Computed values

Calculations on Os substituting for Ru in half-Heusler VRuSb in F-43m (1 in 8) with CAM-B3LYP yield a calculated largest energy gap near the Fermi level of 3.472 eV and a calculated E_LUMO − E_HOMO of 3.472 eV.
With B3LYP, we obtain for a neutral Ba vacancy in BaMg2S3 in Immm (30-atom cell) a calculated largest energy gap near the Fermi level of 3.328 eV and a maximum site-projected spin moment of 0.263 μB.
With r²SCAN, we obtain for a neutral O monovacancy (v_O) (site 3 of 5) in V2O5 (vanadium pentoxide) in Cc (28 atoms/cell) a calculated largest energy gap near the Fermi level of 1.728 eV and a calculated E_LUMO − E_HOMO of 0.321 eV. As measured, undoped V2O5 (Pmmn) has a band gap of 2.34 eV.
With HSE, we obtain for In-site Pb (Pb_In) (site 2 of 2) in In4GaAlN6 in R3 (1 out of 8) (remark: doubtful: the moment doesn't fit the electron count, so bands are partly filled on this k-mesh) a calculated largest energy gap near the Fermi level of 0.351 eV, a calculated E_LUMO − E_HOMO of 0.000 eV, a net magnetic moment of the simulation cell (spin only) of 0.750 μB and a maximum site-projected spin moment of 0.140 μB.
With optB88-vdW, we obtain for Sb substituting for Mo in W3MoS3Se5 in Pm (1 in 4) a calculated largest energy gap near the Fermi level of 0.464 eV and a calculated E_LUMO − E_HOMO of 0.000 eV.
Calculations on Mg5P8 in C2/m with HSE yield a calculated largest energy gap near the Fermi level of 1.157 eV and a calculated E_LUMO − E_HOMO of 1.157 eV.
With AM05, we obtain for CaMgS2O8 in P-3m1 a calculated largest energy gap near the Fermi level of 5.899 eV and a calculated E_LUMO − E_HOMO of 5.899 eV.
With HSE, we obtain for Zn-site Bi (Bi_Zn) in stannite-type copper zinc germanium sulfide (1 out of 4) a calculated largest energy gap near the Fermi level of 1.069 eV and a calculated E_LUMO − E_HOMO of 0.000 eV. As measured, undoped Cu2ZnGeS4 (stannite, I-42m) has a band gap of 2.25 eV (300 K, direct).
With HSE, we obtain for Cd-site In (In_Cd) (site 1 of 3) in Cd3ZnSe4 in Pm (1 out of 12) a calculated largest energy gap near the Fermi level of 1.462 eV and a calculated E_LUMO − E_HOMO of 0.000 eV.
Calculations on a neutral P-on-Ga antisite defect (P_Ga) (site 1 of 5) in Ga5AlN2P4 in Cm (36 atoms/cell) with MVS (remark: doubtful: the cell's symmetry or starting geometry may have kept it from a lower structure) yield a calculated largest energy gap near the Fermi level of 1.116 eV and a calculated E_LUMO − E_HOMO of 0.000 eV.
With HSE, we obtain for Bi12O6GeS11 in Cmm2 a calculated largest energy gap near the Fermi level of 0.667 eV.
With PBE0+SOC, we obtain for Sn-site Pb (Pb_Sn) (site 3 of 6) in Sn6SiGe7 in R3m (doped with 5.56% lead) (remark: doubtful) a calculated largest energy gap near the Fermi level of 0.355 eV and a calculated E_LUMO − E_HOMO of 0.355 eV.
Calculations on Mg-site Si (Si_Mg) in pyrite-type magnesium peroxide (1 out of 8) with HSE yield a calculated largest energy gap near the Fermi level of 4.562 eV and a calculated E_LUMO − E_HOMO of 4.562 eV. Experiment gives MgO2 (Pa-3) an optical gap of 4.41 eV (nanostructure, UV-Vis absorption).
With GGA-PBEsol, we obtain for Ba-site Sr (Sr_Ba) in Ba2H3I in P-3m1 (doped with 5.56% strontium) a calculated largest energy gap near the Fermi level of 1.995 eV and a calculated E_LUMO − E_HOMO of 1.995 eV.
With AM05, we obtain for a neutral Li interstitial in Ga3AlP2Sb2 in Amm2 (32-atom cell) a calculated largest energy gap near the Fermi level of 0.302 eV and a calculated E_LUMO − E_HOMO of 0.000 eV.
Calculations on a neutral Zn vacancy in Fr4ZnP2 in R-3m (28-atom cell) with DD-RSH-CAM (remark: doubtful) yield a calculated largest energy gap near the Fermi level of 1.366 eV and a calculated E_LUMO − E_HOMO of 1.366 eV.